| Formula | Symmetry | Case | Method | Remark | Result | observed |
|---|---|---|---|---|---|---|
| Mg₃Au₆Cd | P2₁/m | - | DFT-r2SCAN | - | theoretical density 12.81 g cm⁻³; decomposition energy ΔE_d (compound minus competing phases) 13 meV/atom; crystal binding energy relative to isolated atoms 3.12 eV atom⁻¹; DOS(E_F) 0.27 per eV per atom | - |
| Ni₂Ir | Immm | - | r²SCAN+rVV10 | - | K_0 259 GPa | - |
| LaPd₂Al₁₀ | Fmmm | Fᵢ | MS2 | - | E_b of one added F atom 2.99 eV; volume change on inserting one F atom 8.8 Å³; change in the cell's net magnetic moment due to a single fluorine interstitial 0.00 μ_B | - |
| spinel Cu2GeO4 | I41/amd | - | r²SCAN+rVV10 | - | net magnetic moment μ 0.00 μB/atom | - |
| AgIn₅S₈(0 1 0) slab | Pmma | - | DFT-r2SCAN | - | surface formation energy 0.48 J/m^2 | - |
| Ni₇GeAs₂ | Pnma | - | DFT-r2SCAN | - | rigidity modulus 37 GPa; modulus of elasticity in tension 104 GPa | - |
| Mg2CdSe3 | Cc | (010) surface | HSE06, as a correction to r²SCAN+rVV10 | - | HSE06 depth of the valence band maximum below the vacuum level 6.79 eV; HSE06 electron affinity 3.90 eV | - |
| Ba₄Zr₃O₁₀ | I4/mmm | - | DFT-HSE06 | - | calculated band gap 4.71 eV | - |
| CsPrZnTe3 | Cmcm | - | DFT-r2SCAN | - | formation enthalpy -1.32 eV atom⁻¹ | - |
| Ba₄Fe₄O₁₁ | P1 | - | DFT-HSE06 | - | calculated E_g^dir 1.89 eV; calculated band gap including spin-orbit coupling 1.84 eV | - |
| Hf₂Co₃Ni₄ | C2/m | - | DFT-r2SCAN | - | theoretical density 11.28 g cm⁻³; decomposition energy ΔE_d (compound minus competing phases) 17 meV/atom; crystal binding energy relative to isolated atoms 5.41 eV atom⁻¹; DOS(E_F) 0.65 per eV per atom | - |
| Sr₄GaSb | Pmn2₁ | - | r²SCAN+rVV10 | - | K_0 26 GPa | - |
| LaTaO4 | Pbca | - | HSEsol | - | average volume per atom 13.5 Å³/atom | volume 13.66 Å³/atom (diffraction) |
| Zr₅Sn₂C₃(0001) slab | R3̄m | - | DFT-r2SCAN | - | adsorption energy E_ads of H at the r2SCAN level -1.531 eV; CO adsorption energy (r2SCAN) -3.23 eV; r2SCAN adsorption energy of H relative to that of CO 1.70 eV | - |
| AlB2-type NbB₂(101̄1) slab | - | - | DFT-r2SCAN | on (10−11), next to B and Nb | r2SCAN E_act for H₂_ads dissociation 0.41 eV; H₂ dissociation barrier starting from the gas-phase molecule at the r2SCAN level 0.072 eV; E_FS(H₂ dissociation, adjacent fragments, r²SCAN) -0.19 eV; r2SCAN transition-state energy for H₂ dissociation 0.07 eV | - |
| Ag₂MgSiSe₄(0 1 0) slab | Pc | - | DFT-r2SCAN | - | ionization potential (IP) 5.86 eV | - |